rock-salt CaO [Fm-3m], (001) surface, 19.4 Å film by HSE06@PBE => calculated band gap 4.33 eV; vs lab value: bulk CaO (Fm-3m): band gap = 7.0 eV
defect stannite ZnIn2Se4 [I-42m, no. 121] by r2SCAN => calculated band gap 1.35 eV; vs lab value: ZnIn2Se4 (I-42m): band gap = 1.82 eV (film, 293 K, optical absorption)
VTaC2 [P-6] by LDA (VWN) => calculated band gap 0.00 eV
t-ZrO2, (100) surface, thickness t = 8.9 Å by HSEsol => calculated band gap 4.53 eV; vs lab value: bulk ZrO2 (tetragonal, P42/nmc): band gap = 5.8 eV
Ag, (111) surface, thickness t = 14.4 Å by PBEsol => calculated band gap 0.00 eV; vs lab value: bulk Ag (Fm-3m): band gap = 0 eV (a metal, no gap)
Cs2HgO2 [I4/mmm, no. 139], (110) surface, thickness t = 6.4 Å by LDA => calculated band gap 1.97 eV
ZrNF [F-43m], (110) surface, 9.1 Å film by r²SCAN+rVV10 => calculated band gap 3.26 eV
Rh, (311) surface, thickness t = 9.1 Å by PBEsol => calculated band gap 0.00 eV; vs lab value: bulk Rh (Fm-3m): band gap = 0 eV (a metal, no gap)
CdCl2 [R-3m], sheet, 2 layers by PBE0@PBE => calculated band gap 5.81 eV; vs lab value: bulk CdCl2 (R-3m): band gap = 6.4 eV (single crystal, near-normal-incidence reflectance)
Li3LaCSe [P3m1] by AM05 => calculated band gap 1.64 eV
PdNiGeSi [Pmn2_1, no. 31] by PBEsol => calculated band gap 0.00 eV
pyrochlore In2Ge2O7 by r²SCAN0 => calculated band gap 3.82 eV; vs lab value: In2Ge2O7 (C2/m): band gap = 4.43 eV
Ti3Nb2N5 [I4/mmm, no. 139], (110) surface, thickness t = 4.3 Å by PBEsol => calculated band gap 0.00 eV
B2 MgRh, (110) surface, thickness t = 8.7 Å by PBEsol => calculated band gap 0.00 eV
Ni6Sn2BiSb [Pmm2] by r2SCAN => calculated band gap 0.00 eV
ordered In0.25Ga0.75P [Cm, no. 8], (010) surface, thickness t = 9.8 Å by PBEsol => calculated band gap 0.91 eV
W2Mo2Te5Se3, sheet by HSE06@PBE => calculated band gap 1.72 eV
BaZnO2 [P3121], (10-10) surface, 17.0 Å film by LDA => calculated band gap 1.96 eV
AlGa5P2As4 [P1, no. 1] by r2SCAN => calculated band gap 1.58 eV
cubic antiperovskite Sr3NBi by r2SCAN => calculated band gap 0.57 eV; vs lab value: band gap = 0.89 eV (powder, diffuse reflectance)
AlScO3 [P3m1], sheet, 4 layers by PBE+D3(BJ) => calculated band gap 0.00 eV
GaSe, 2D form by PBE => calculated band gap 1.75 eV
bcc Fe [Im-3m, no. 229], (001) surface, thickness t = 11.3 Å by PBEsol => calculated band gap 0.00 eV; vs lab value: bulk Fe (Im-3m): band gap = 0 eV (a metal, no gap)
ordered PbSe0.8Te0.2 [C2/m, no. 12], (100) surface, thickness t = 6.3 Å by HSE06@PBE => calculated band gap 1.03 eV